Computed values

- tetragonal Ag₄Lu (I4/m, #87): r2SCAN ΔHf -0.2 eV/atom
- KFePdF6 (Imma): r2SCAN+U ΔHf -2.3 eV/atom
- tetragonal Ag₂Ca₂In (P4/mbm, #127): r2SCAN ΔHf -0.4 eV/atom
- rhombohedral lithium metaantimonate (LiSbO₃) (R3c, #161): HSE06 ΔHf -1.7 eV/atom
- K2PtS2 (Immm): r2SCAN ΔHf -1.1 eV/atom
- orthorhombic Co₃CrSb₃Ta₂ (Imm2, #44): PBE ΔHf -0.2 eV/atom
- Mn3FeIr6 (I4/mmm): r2SCAN ΔHf -0.3 eV/atom
- tetragonal Ni₆SbTi (P4/mmm, #123): r2SCAN ΔHf -0.3 eV/atom
- KNaPtS2 (Cmc21): r2SCAN+rVV10 ΔHf -1.1 eV/atom
- orthorhombic manganese(II) carbodiimide (MnCN₂) (Fdd2, #43): r2SCAN ΔHf -0.2 eV/atom
- orthorhombic BaCdPb (Pnma, #62): PBE ΔHf -0.5 eV/atom
- cubic LaLiMg₂ (Fm3̄m, #225): r2SCAN ΔHf 0.0 eV/atom
- LaMoN3 (Cmc21): r2SCAN+D4 ΔHf -1.2 eV/atom
- monoclinic CrO₅V₂ (Cc, #9): r2SCAN ΔHf -2.6 eV/atom
- LaCu4Ga2 (I4/mmm): r2SCAN ΔHf -0.3 eV/atom
- rhombohedral BaO₆Ra₂W (R3̄, #148): r2SCAN ΔHf -2.9 eV/atom
- Ca3As2 (P-4m2): r2SCAN+rVV10 ΔHf -1.3 eV/atom
- orthorhombic Al₂LuNi (Cmcm, #63): PBE ΔHf -0.6 eV/atom
- orthorhombic AlCsTe₄Zn₂ (C222, #21): r2SCAN ΔHf -0.7 eV/atom
- tetragonal AsAu₂K (I4₁/amd, #141): HSEsol ΔHf -0.3 eV/atom
- tetragonal NaORb (P4/nmm, #129): PBEsol ΔHf -1.1 eV/atom
- tetragonal silver vanadium trioxide (AgVO₃) (I4₁md, #109): r2SCAN+rVV10 ΔHf -1.8 eV/atom
- hexagonal BaPb₂Rh₃ (P6/mmm, #191): r2SCAN ΔHf -0.3 eV/atom
- hexagonal Hf₃Mn₂Si₃ (P6₃/mcm, #193): r2SCAN ΔHf -0.6 eV/atom
- spinel magnesium thioaluminate: HSE06 ΔHf -1.3 eV/atom
- triclinic Br₅GaH₂ (P1, #1): r2SCAN+rVV10 ΔHf -0.6 eV/atom
- orthorhombic Co₂Sc₇Te₂ (Imm2, #44), ISPIN = 1: r2SCAN ΔHf -0.6 eV/atom
- tetragonal BaSe₅Th₂ (I4/mcm, #140): HSE06+D3 ΔHf -2.1 eV/atom
- trigonal dititanium nitride (Ti₂N) (P3̄1m, #162): r2SCAN ΔHf -1.4 eV/atom; vs measured: Ti2N (P42/mnm): formation enthalpy -397.4 kJ/mol (handbook value quoted as experimental)
- triclinic AgP₅Si₃Zn (P1, #1): HSEsol ΔHf -0.2 eV/atom
- La2GeI2 (P-3m1): r2SCAN+D4 ΔHf -1.5 eV/atom
- tetragonal AgGaGeSe₄ (I4̄, #82): r2SCANh ΔHf -0.5 eV/atom